Computed values

Within MACE-MPA-0 (machine-learned potential), Ag2TeBr4I2 (#87) is found to have a V/N of 38.1 Å³/atom.

Within MACE-MPA-0 (machine-learned potential), Ga6N2P3As (#156) is found to have a formation energy of -0.23 eV/atom.

Within DFT (r2SCAN), rock-salt RbCl is found to have a G_VRH of 8.35 GPa, an isotropic Young's modulus in the Voigt–Reuss–Hill (VRH) scheme of 21.50 GPa, an elastic constant C11 of 40.70 GPa, an elastic constant C12 of 4.97 GPa, an elastic constant C44 of 4.74 GPa and a ν_H of 0.288. In experiments on RbCl (Fm-3m), the shear modulus is 7.69 GPa (rock salt, 300 K, Hill average of single-crystal elastic constants, resonance), the Young's modulus is 19.73 GPa (NaCl structure, polycrystal, 298 K, Voigt-Reuss-Hill average of single-crystal constants, from single-crystal elastic constants), the C11 is 36.1 GPa (cubic, 298 K), the C12 is 6.15 GPa (NaCl structure, single crystal, 298 K, adiabatic, ultrasonic), the C44 is 4.75 GPa (B1, single crystal, 298 K, adiabatic) and the Poisson's ratio is 0.295 (rock salt, 298 K, Hill average of single-crystal elastic constants, ultrasonic pulse).

Within HISS, HfSe (#194) is found to have a lowest optical-branch frequency at the BZ center (negative for an imaginary mode) of 118.7 cm-1.

Mg3Au2Cu (#65) was studied in PET-OMat-S (machine-learned potential), where its V/N equals 17.3 Å³/atom.

SrYAl2 (#38) (keeping the SrCaAl2 lattice) was studied in hybrid DFT (HSE06), where its computed E_gap equals 0.00 eV.

epsilon-Bi2O3 was studied in hybrid DFT (HSE06), where its V/N equals 19.2 Å³/atom. As measured, it has a volume of 17.62 Å³/atom (293 K, diffraction).

Within DFT (LDA), Ti2Mo2C3 (#12) is found to have a D(E) averaged from about 0.2 eV below to about 0.2 eV above E_F of 0.385 states/eV per atom.

ScTi2Nb3Mo3Ga3 (#35) was studied in PET-OMAD-S (machine-learned potential), where its bulk modulus K equals 148 GPa.

AuAlS2 (#122) was studied in DFT (PBEsol), where its lowest optical-branch frequency at the BZ center (negative for an imaginary mode) equals -29.79 cm-1.

Within TM, YAu2Ge2 (#139) is found to have a V/N of 19.3 Å³/atom.

HfPtPdAu (#119) was studied in DFT (r2SCAN), where its V/N equals 16.6 Å³/atom.

Within DFT (PBEsol), YZrPd2 (Amm2) is found to have a D(E) averaged from about 0.2 eV below to about 0.2 eV above E_F of 0.693 states/eV per atom, an average Fermi velocity of 3.485 10⁵ m/s, a G_VRH of 30.31 GPa, an isotropic Young's modulus in the Voigt–Reuss–Hill (VRH) scheme of 83.67 GPa, a Drude plasma energy ħω_p averaged over directions of 3.724 eV and a directionally averaged resistivity–mean free path product of 14.88 10⁻¹⁶ Ω m².

Ni2CuAl2 (#156) was studied in PET-OMat-S (machine-learned potential), where its elastic constant C44 equals 40.31 GPa, its ν_H equals 0.331, its polycrystalline P-wave velocity equals 5.883 km/s, its transverse wave speed c_T in a polycrystalline solid equals 2.960 km/s and its Debye temperature (elastic) equals 416.5 K.

Within r²SCAN+D3(BJ), BrF5 (#36) (at 1.5 GPa) is found to have a computed E_gap of 4.04 eV.

TaNbCo10 (#12) was studied in r²SCAN+rVV10, where its magnetic moment equals 1.07 Bohr magnetons per atom.

Within rVV10, CdSn2I6 (#12) (-0.5% uniaxial deformation along [100]) is found to have a V/N of 39.8 Å³/atom.

Sn2Si3 (#160) was studied in DFT (PBEsol), where its V/N equals 25.5 Å³/atom.

HfTiSi (#129) was studied in DFT (PBEsol), where its bulk modulus K equals 148 GPa.

Within DFT (r2SCAN), Gd3GaO6 (#8) (remark: doubtful: the cell and its end members may not have kept one structure) is found to have a formation energy referenced to the C2/m phases of Ga2O3 and Gd2O3 of 153.7 meV per atom.

LiSnAs (#186) was studied in DFT (PBEsol), where its V/N equals 21.7 Å³/atom.

GaBP2 (#160) was studied in DFT (PBEsol) (remark: doubtful), where its average high-frequency dielectric constant equals 10.67 and its directionally averaged long-wavelength refractive index equals 3.267.

Within hybrid DFT (HSE06), TlInBi2S4 (#166) ((1,1) superlattice) is found to have a hole conductivity effective mass (directional harmonic mean) of 0.228 m_e.

Within WC, NbO (#166) is found to have a D(E) averaged from about 0.2 eV below to about 0.2 eV above E_F of 0.463 states/eV per atom and an average Fermi velocity of 7.266 10⁵ m/s.

Within PBEsol+DMFT, TiAuIn2 (#123) is found to have a largest paramagnetic-state d-shell local moment at long times of 0.254 μ_B, a largest unscreened (instantaneous) d-shell local moment of 1.713 μ_B and a quasiparticle mass enhancement of 1.234.

Cu2HfP2 (#164) (at 4 GPa) was studied in DFT (r2SCAN), where its V/N equals 14.8 Å³/atom.

Within PET-OMat-S (machine-learned potential), Al2WO6 (#162) ((0001) plane strained biaxially by -2.4%) is found to have a ΔE vs. the undeformed cell of 16.39 meV per atom and a mean biaxial stress (tension positive) of -11.66 GPa.

HfNb2Ti3N6 (P312) was studied in DFT (r2SCAN), where its formation energy equals -1.43 eV/atom.

Within DFT (r2SCAN), SrAu2GaSn (I-4m2) is found to have a computed E_gap of 0.00 eV.

Within vdW-DF2, TiFeCoIn (F-43m) is found to have an elastic constant C44 of 73.77 GPa, a ν_H of 0.288, a polycrystalline P-wave velocity of 5.534 km/s, a transverse wave speed c_T in a polycrystalline solid of 3.021 km/s and a Debye temperature (elastic) of 408.9 K.

Within DFT (r2SCAN), TiNbWCu (Pmmm) is found to have a V/N of 15.5 Å³/atom.

Within r²SCAN+SOC, W2CuPd3 (#25) (keeping the W2PtPd3 lattice) is found to have a computed E_gap of 0.00 eV.